Calculations on 2H-MoTe₂ in No. 194 (+1.2% shear strain between [11-20] and [0001]) with rVV10 (remark: without LO-TO splitting) yield a highest-frequency Γ mode without LO–TO splitting of 273 cm-1. As measured, unstrained MoTe2 (P63/mmc) has a highest zone-centre phonon of 290 cm⁻¹ (micro-Raman).